compound  space group  method  modulus of elasticity in shear [GPa]  Young's modulus [GPa]  lab value
Al2OTi3  P4_132  r2SCAN  112  271  -
RuTcY  Cmcm  r2SCAN  47  128  -
AsGa2Sb  I-42d  r2SCAN+rVV10  41  101  -
N2Nd3O  Immm  r2SCAN  97  238  -
Co2Mn10S7  P-4m2  r2SCAN  27  71  -
CaSn4Te5  P4/nmm  r2SCAN+rVV10  30  73  -
CCuTa2  P6_3/mmc  PBEsol  79  211  -
NdTiNbO6  P3  r2SCAN  66  171  -
AgInSe4Si  I-4  r2SCAN+rVV10  19  49  -
SiTe  Fm-3m  r2SCAN+rVV10  47  111  -
W2C  Pbcn  r2SCAN  176  453  W2C (β): Young's modulus 420 GPa
CuLa2O6Sc  P2_1/c  r2SCAN+U  81  209  -
B2Cu2Pt4S10Si  P222_1  r2SCAN  44  115  -
CaO8V3  P2_1/m  r2SCAN+U  48  120  -
O11Ta6V3  P-3m1  r2SCAN+U  131  327  -
SrV4O9  P4/n  r2SCAN+U  40  96  -
antiperovskite HNa3Se  -  r2SCAN  24  56  -
BrIPd  I-4  r2SCAN  7  19  -
GaAlN2  Pna21  r2SCAN+rVV10  122  306  -
LiTe2Zr  P-3m1  r2SCAN+D4  31  76  -
CsRbInSb2  Pnma  r2SCAN+rVV10  8  21  -
HgSbO3  P41212  r2SCAN  66  168  -
HgAs2  P-3m1  r2SCAN  10  27  -
PbMnO3  P63/mmc  r2SCAN+U  67  173  -
Cu3KS2  R-3m  r2SCAN+rVV10  13  33  -
SrBiFeTiO6  R3  r2SCAN+U  65.7  167  -
CdGeTe4Tl2  I-42m  r2SCAN  11  29  -
Pt6AsS11  P2/m  r2SCAN  16  42  -
Ba16Ga8Nb7O48Ta  P3m1  r2SCAN  80  204  -
Hg3Mo8Se16  P-3m1  r2SCAN+rVV10  22  57  -
Mo2Si  P6_222  PBEsol  143  364  -
t-hafnium(IV) oxide  -  PBEsol  69  185  HfO2 (P21/c): shear modulus 109.2 GPa (powder, sonic resonance at room temperature); HfO2 (monoclinic, P21/c): Young's modulus 246 GPa (ceramic, 298 K)